Simulation summary

With HSE06, we obtain for InPS4 (space group I-4) (on the r2SCAN structure) a calculated least direct gap of 3.62 eV. As measured, InPS4 (I-4) has a band gap of 3.44 eV.
Calculations on sodium lutetium sulfide (NaLuS₂) (space group R-3m, No. 166) with PBE0 yield a calculated least direct gap of 5.07 eV.
Calculations on BaCuTeF (space group P4/nmm, No. 129) with HSE06+D3 yield a calculated least direct gap of 1.88 eV. When it is measured, the band gap is 2.3 eV (P4/nmm, 298 K, bulk).
With PBEsol, we obtain for barium tetratitanate (BaTi₄O₉) (space group Pmmn, No. 59) a calculated least direct gap of 3.07 eV.
Calculations on CsErZnSe₃ (space group Cmcm, No. 63) with HSE06+D3 (remark: 4f levels left out) yield a calculated least direct gap of 3.09 eV. In experiments on CsErZnSe3 (Cmcm), the optical gap is 2.56 eV (for the face normal to the 10.9 Å axis, at an unstated temperature, by optical absorption, on a single crystal).
Calculations on eulytite-type bismuth germanate with HSE06+D3 yield a calculated least direct gap of 5.06 eV. When it is measured, the band gap is 4.1 eV (eulytite, 298 K, approximate value).
Calculations on Ba₂B₆O₉(OH)₄ (space group P2₁, No. 4) with B3LYP yield a calculated least direct gap of 7.26 eV.
With B3LYP, we obtain for BaTm₂ZnO₅ (space group Pnma, No. 62) (remark: 4f levels left out) a calculated least direct gap of 5.11 eV.
With GLLB-SC, we obtain for cesium iodate (CsIO₃) (space group R3m, No. 160) (based on the r2SCAN crystal structure) a calculated least direct gap of 4.96 eV. Measurements on it find a band gap of 4.2 eV (powder).
With r²SCAN0, we obtain for zinc germanate (Zn₂GeO₄) (space group R-3, No. 148) a calculated least direct gap of 5.25 eV. Experiment gives it a band gap of 4.6 eV (willemite).
Calculations on wurtzite-stannite copper zinc silicon sulfide (based on the r2SCAN crystal structure) with PBEsol-1/2 yield a calculated least direct gap of 2.67 eV. In the lab, it shows a smallest direct gap of 3.48 eV (wurtz-stannite, single crystal, E parallel to c, extrapolated to 0 K, piezoreflectance).
With B3LYP, we obtain for nickel(II) oxide (NiO) (space group Fm-3m, No. 225) (r2SCAN+U relaxed structure) a calculated least direct gap of 4.82 eV. Experiment gives NiO (R-3m) a band gap of 4.0 eV (powder, O K-edge x-ray emission and absorption).
Calculations on Tl2BiP2S7 (space group C2/c) with PBE0 yield a calculated least direct gap of 3.71 eV.
Calculations on La3CuO2S3 (space group Pnma) with revPBE yield a calculated least direct gap of 1.07 eV.
Calculations on cubic boron antimonide with PBE yield a calculated least direct gap of 2.47 eV.
Calculations on Zn₃P₂S₈ (space group P-4n2, No. 118) with r²SCAN-L yield a calculated least direct gap of 2.51 eV. In the lab, it shows a band gap of 3.12 eV (optical).
Calculations on pyrite FeS2 (space group Pa-3) with r2SCAN yield a calculated least direct gap of 0.94 eV.
With mBJ, we obtain for cadmium tetraphosphide (CdP₄) (space group P2₁/c, No. 14) (based on the r2SCAN crystal structure) a calculated least direct gap of 1.06 eV. Measurements on it find a band gap of 0.91 eV.
Calculations on alpha-P4S3 (space group Pnma) with revPBE+D3 yield a calculated least direct gap of 2.06 eV.
Calculations on triclinic copper tungstate (based on the r2SCAN crystal structure) with r²SCANh yield a calculated least direct gap of 2.79 eV.
With HSE06+D3, we obtain for rhombohedral cesium germanium tribromide a calculated least direct gap of 1.40 eV.
Calculations on Cs₂CuNbSe₄ (space group Fddd, No. 70) (geometry optimized at the r²SCAN+rVV10 level) with PBE0 yield a calculated least direct gap of 3.62 eV.
With vdW-DF2, we obtain for silicon tetraiodide (SiI₄) (space group Pa-3, No. 205) a calculated least direct gap of 2.24 eV.
With HSEsol, we obtain for RbCu₂VS₄ (space group Ama2, No. 40) a calculated least direct gap of 2.26 eV. In experiments on it, the band gap is 1.45 eV (optical measurement).